Simulation summary

| Formula | Space group | System | experiment | Method | Remark | Computed direct band gap [eV] |
|---|---|---|---|---|---|---|
| orthorhombic indium(II) sulfide (InS) | Pnnm | +2.4% (100) biaxial strain | unstrained InS (Pnnm): smallest direct gap = 2.45 eV (single crystal, 290 K, electroreflectance) | GLLB-SC | - | 2.411 |
| tetragonal CaAu2O4 | I41/a | lattice parameters set to SrAu2O4 values | - | GGA-PBEsol | - | 1.501 |
| BaMg2P2 | P-3m1 | on the lattice of BaCd2P2 | - | HSEsol | - | 2.495 |
| Mg2SnGeO4 | Cm | - | - | GGA-PBE | - | 2.188 |
| HfTiGe2O8 | I-4 | on the lattice of HfZrGe2O8 | - | GGA-PBE | - | 2.487 |
| monoclinic CuGaSSe | Cc | at 2 GPa | CuGaSSe (I-42d) at ambient pressure: band gap = 2.08 eV (experimental value quoted from Samanta) | GLLB-SC | - | 1.742 |
| rhombohedral strontium titanium oxide (SrTiO3) | R3m | - | SrTiO3 (cubic perovskite): smallest direct gap = 3.75 eV (Γ-Γ) | HSE | - | 4.120 |
| rhombohedral ordered AgTa0.5Nb0.5O3 | R-3 | - | - | HSE06@PBE | - | 3.647 |
| antifluorite dilithium sulfide | Fm-3m | +2.4% (110) biaxial strain | - | LDA | - | 3.758 |
| BiSbGa2Te6 | - | sheet, +3% biaxial strain in its plane | - | HSE06@PBE | - | 1.171 |
| orthorhombic ordered In0.2Ga0.8P | Imm2 | +1.5% strain applied along the [100] axis | - | WC | - | 1.115 |
| rhombohedral cadmium zirconate (CdZrO3) | R3c | +3% strain along [1-100], no Poisson relaxation | - | HSE06@PBE | - | 3.946 |
| Cd3TeS2 | Cmc21 | +1.2% uniaxial strain along [100] | - | LDA | - | 0.788 |
| Na2Bi2S3Se | Imm2 | -2.4% uniaxial strain along [010] | - | HSE06@PBE | - | 1.082 |
| HfO2 | P42/nmc | +2% biaxial strain in the (001) plane | unstrained HfO2 (phase not stated): smallest direct gap = 5.9 eV | HSE06@PBE | - | 6.242 |
| Bi3Sb3SeS2Te6 | - | isolated sheet, biaxial in-plane strain ε = +1.6% | - | GGA-PBEsol | - | 0.884 |
| cubic ordered Ba0.5Sr0.5HfO3 | Fm-3m | +0.5% (111) biaxial strain | - | HSE06@PBE | - | 5.314 |
| trigonal ScAlBN3 | P3m1 | lattice parameters set to GaAlBN3 values | - | GGA-PBE | - | 2.849 |
| monoclinic ordered Ge1.5Si1.5N4 | C2 | - | - | GGA-PBE | - | 3.070 |
| orthorhombic ScBa2TaO6 | Pmm2 | - | ScBa2TaO6 (Fm-3m): band gap = 4.66 eV (powder, diffuse reflectance) | LDA | - | 1.204 |
| baddeleyite-type TiO2 | P21/c | - | TiO2 (anatase, I41/amd): smallest direct gap = 3.5 eV | HSE | - | 3.776 |
| tetragonal Ba2HfPbO6 | P4/mmm | - | - | HSE | - | 2.033 |
| ordered InTe0.25S0.25Se0.5 | - | isolated sheet | - | PBE+D4 | - | 1.346 |
| monoclinic Ge7Se6Te | C2/m | at 3 GPa | - | PBEsol+SOC | doubtful: the gap is so narrow that the bands may be crossed or inverted | 0.098 |
| tetragonal ordered Sr0.5Ba0.5F2 | P4/mmm | - | - | r²SCAN | - | 7.327 |
| ZrSnS4 | - | isolated sheet, lattice parameters set to ZrSnSe4 values | - | HSE | - | 1.690 |
| wurtzite boron monoarsenide | P63mc | - | BAs (F-43m): smallest direct gap = 4.12 eV (298 K, ellipsometry) | GW (G0W0@PBEsol) | - | 2.944 |
| ZrSn2S6 | - | isolated sheet | - | GGA-PBE | - | 1.333 |
| monoclinic Ba2LaNbO6 | C2/m | -1% (100) biaxial strain | - | GGA-PBEsol | - | 3.271 |
| trigonal Sn3S4Se2 | P3m1 | +1.2% (0001) biaxial strain | - | PBE+D3(BJ) | - | 1.064 |
| monoclinic RbSb2 | C2/m | - | - | LDA | - | 0.632 |
| rhombohedral ordered In0.5Ga0.25Al0.25P | R3m | - | - | GGA-PBEsol | - | 0.808 |